DFT results

CoTiMoS6 in R-3m was studied in r2SCAN+rVV10, where its theoretical E$_{gap}$ equals 0.00 eV. Within DFT (r2SCAN), Cs$_2$CoO$_3$ in Cmcm, No. 63 is found to have a theoretical E$_{gap}$ of 1.28 eV. CoNi$_2$Zn$_2$P$_2$S$_2$ in P1, No. 1 was studied in r2SCAN+rVV10, where its theoretical E$_{gap}$ equals 0.00 eV. ZrNO$_4$ in P-1, No. 2 was studied in r2SCAN+rVV10, where its theoretical E$_{gap}$ equals 2.75 eV. Within r2SCAN+U, NaAg$_2$Cu$_2$Fe$_5$Se$_{10}$ in I-4, No. 82 is found to have a theoretical E$_{gap}$ of 1.01 eV. Co7(CO3)(P2O7)3 in P-1 was studied in r2SCAN+U, where its theoretical E$_{gap}$ equals 3.32 eV. BaNi$_2$P$_2$ in I4/mmm, No. 139 was studied in DFT (r2SCAN), where its theoretical E$_{gap}$ equals 0.00 eV. In experiments on BaNi2P2 (I4/mmm), the band gap is 0 eV (a metal, no gap). TiMo$_4$Re$_2$Se$_8$ in P-1, No. 2 was studied in DFT (r2SCAN), where its theoretical E$_{gap}$ equals 0.58 eV. Within hybrid DFT (HSE06), Cd$_2$AlAsS$_2$ in Pmn2$_1$, No. 31 is found to have a theoretical E$_{gap}$ of 1.92 eV. CuNiHfO$_4$ in P4$_1$22, No. 91 was studied in r2SCAN+U, where its theoretical E$_{gap}$ equals 0.53 eV. Within hybrid DFT (HSE06), Rb$_7$TlGe$_7$SiTe$_{12}$ in R3, No. 146 is found to have a theoretical E$_{gap}$ of 2.08 eV. Ru$_2$AgP$_3$ in Pnma, No. 62 was studied in r2SCAN+rVV10, where its theoretical E$_{gap}$ equals 0.00 eV. Within r2SCANh, Mg$_2$WH$_8$ in I-42m, No. 121 is found to have a theoretical E$_{gap}$ of 3.18 eV. ScNi$_4$Si$_3$ in Cm, No. 8 was studied in DFT (r2SCAN), where its theoretical E$_{gap}$ equals 0.00 eV. BiIn3Te6 in Pnma was studied in r2SCAN+rVV10, where its theoretical E$_{gap}$ equals 0.31 eV. Within r2SCANh, Bi$_2$Fe$_2$O$_5$(OH)$_2$ in Cc, No. 9 is found to have a theoretical E$_{gap}$ of 3.13 eV. Within r2SCAN+U, ZnNiZrO$_5$ in P2/c, No. 13 is found to have a theoretical E$_{gap}$ of 0.77 eV. BaFe2O4 in P6322 was studied in hybrid DFT (HSE06), where its theoretical E$_{gap}$ equals 4.59 eV. RbCaVO4 in P21/m was studied in DD-r2SCANH with spin-orbit coupling, where its theoretical E$_{gap}$ equals 7.79 eV. Within r2SCAN+U+rVV10, PbMnZrO$_5$ in C2/m, No. 12 is found to have a theoretical E$_{gap}$ of 1.50 eV. Ca$_2$MgS$_3$ in P-3m1, No. 164 was studied in DFT (r2SCAN), where its theoretical E$_{gap}$ equals 2.97 eV. AlB$_3$O$_6$ in C2/c, No. 15 was studied in hybrid DFT (HSE06), where its theoretical E$_{gap}$ equals 8.85 eV. Within DFT (r2SCAN), Ag$_3$AlGe$_2$ in P2$_1$/m, No. 11 is found to have a theoretical E$_{gap}$ of 0.00 eV. Within hybrid DFT (HSE06), Fr2CsScF6 in Fm-3m is found to have a theoretical E$_{gap}$ of 7.98 eV. BaW2Te5 in P-1 was studied in DFT (r2SCAN), where its theoretical E$_{gap}$ equals 0.00 eV. VWSi$_2$ in P2$_1$/m, No. 11 was studied in DFT (r2SCAN), where its theoretical E$_{gap}$ equals 0.00 eV. Ga$_2$GeTe$_4$ in P-3m1, No. 164 was studied in r2SCAN+rVV10, where its theoretical E$_{gap}$ equals 0.25 eV. Within hybrid DFT (HSE06), KLiS in P4/nmm, No. 129 is found to have a theoretical E$_{gap}$ of 4.26 eV. Within hybrid DFT (HSE06), Ba$_2$PdThO$_6$ in R-3, No. 148 is found to have a theoretical E$_{gap}$ of 3.53 eV. Within DD-RSH-CAM, rock-salt MgS is found to have a theoretical E$_{gap}$ of 4.45 eV. AuNbSe$_4$ in P6$_3$/mmc, No. 194 was studied in r2SCAN+rVV10, where its theoretical E$_{gap}$ equals 0.00 eV. Within hybrid DFT (HSE06), ZnO in Cmcm, No. 63 is found to have a theoretical E$_{gap}$ of 2.47 eV. In experiments on ZnO (hexagonal, P63mc), the band gap is 3.3 eV.